Simulation summary

Br1 Rh1 Te1 [Pmmn] / r2SCAN+rVV10 / shear modulus G: 23 GPa / E: 57 GPa
Ag1 Cu1 I2 [I-42d], (0 0 1) surface plane / r2SCAN+rVV10 / surface energy: 0.26 J/m²
As2 Be1 Sn1 [Pna2_1] / r2SCAN+rVV10 / ρ_calc: 5.24 g cm⁻³ / cohesive energy per atom: 3.61 eV atom⁻¹
LaO [P4/nmm] / r²SCAN / V/N: 17.7 Å^3/atom
scheelite-type LiLuF4 / r²SCAN / ΔE_f: -4.01 eV atom⁻¹
Co5 Ir2 [C2/m] / r²SCAN / largest site-resolved magnetic moment: 2.09 Bohr magnetons / μ_0M_s: 1.59 T / absolute spin polarisation at the Fermi level: 65 % / energy by which FM order is favored over the best competing order: 102 meV per magnetic atom
In5 Na1 S4 Se4 [F-43m] / r2SCAN+rVV10 / ρ_calc: 4.97 g cm⁻³ / decomposition energy ΔE_d (compound minus competing phases): 82 meV/atom / cohesive energy per atom: 3.42 eV atom⁻¹
O6 Sb1 Sc1 Sr2 [P2_1/c] / r²SCAN / net magnetization: 0.00 Bohr magnetons per atom
Ag1 La1 O1 Te1 [P4/nmm] / r2SCAN+rVV10 / shear modulus G: 35 GPa / E: 90 GPa
Ge2 Ni2 Tb1 [I4/mmm] / r²SCAN / ΔE_f: -0.73 eV atom⁻¹
La2 Mg2 O12 Sb1 Sr2 Ta1 [P1], (1 -1 1) surface plane / r²SCAN / surface energy: 1.40 J/m²
Ag7 B2 Ga1 Pt10 [Cm], (0 0 1) surface plane, slab: large / RPBE / energy of carbon adsorption with the revised Perdew–Burke–Ernzerhof (RPBE) functional: 5.17 eV / adsorption energy of CH3 calculated with the RPBE functional: 1.44 eV / difference in adsorption energy (C minus CH3) calculated with the RPBE functional: 3.73 eV
Si5O(PO4)6 [R-3] / r2SCAN+rVV10 / net magnetization: 0.00 Bohr magnetons per atom
Hf1 Li1 Rb1 S3 [Cmcm], H(i) / r2SCAN, against HSE06's band edges / donor level below the CBM: 0.54 eV / distance of the deepest charge transition level from the closer band edge: 0.54 eV / acceptor energy level E_A measured from the top of the valence band: 1.97 eV
Ge2 Hf2 Ta1 [P4/mbm], (2 0 1) surface plane / r²SCAN / work function Φ: 4.34 eV
Ba2CdHfO5 [Pmm2] / r²SCAN / calculated band-gap energy: 2.04 eV
Hf2 N9 Sr2 Ta4 [C2/m] / r²SCAN / V/N: 13.1 Å^3/atom
As1 Hf1 Rb1 S1 [R3m] / HSE / calculated min. direct gap: 0.98 eV / calculated E_gap with SO coupling: 0.89 eV
Au1 Ba1 Sb1 [P6_3/mmc] / r²SCAN / net magnetization: 0.00 Bohr magnetons per atom
WS4 [C2/c], neutral W vacancy / r2SCAN+rVV10 / change in net magnetic moment per vacancy: 0.00 Bohr magnetons
BaCaLuHO3 [Pnma] / HSE / calculated band-gap energy: 4.75 eV
YAg3Te3 [R-3] / r2SCAN+rVV10 / net magnetization: 0.00 Bohr magnetons per atom
Ba2Ge5N8 [Pmn21] / r2SCAN+rVV10 / shear modulus G: 70 GPa / E: 179 GPa
Ca1 Mg1 O12 Pb2 Te2 [Cmm2] / G0W0 from r2SCAN / calculated G0W0 band gap: 2.10 eV
Cu2 Ir1 O5 [C2/c] / r²SCAN / largest site-resolved magnetic moment: 0.67 Bohr magnetons / μ_0M_s: 0.00 T / absolute spin polarisation at the Fermi level: 0.00 % / energy by which FM order is favored over the best competing order: -36 meV per magnetic atom
As2 Rh2 Tl1 [P4/nmm] / r²SCAN / net magnetization: 0.00 Bohr magnetons per atom
As6 Ca1 La4 Na1 Pt6 [P-3m1] / r²SCAN / V/N: 22.2 Å^3/atom
B1 N1 Zr4 [Imma] / GGA-PBEsol / shear modulus G: 66 GPa / E: 169 GPa
wurtzite-derived Zn3WN4 / DD-RSH-CAM with spin-orbit coupling / calculated band-gap energy: 4.21 eV; vs observed: band gap 4.0 eV (powder, diffuse reflectance)
H7 Si2 Sr2 [P-3] / r²SCAN / ρ_calc: 2.25 g cm⁻³ / decomposition energy ΔE_d (compound minus competing phases): 126 meV/atom / cohesive energy per atom: 2.91 eV atom⁻¹
Al2 O6 Te1 [P-31m], (11-22) surface plane / r²SCAN / surface energy: 1.83 J/m²
wolframite-type InVO4, (1 1 0) surface plane / r2SCAN+rVV10 / surface energy: 1.17 J/m²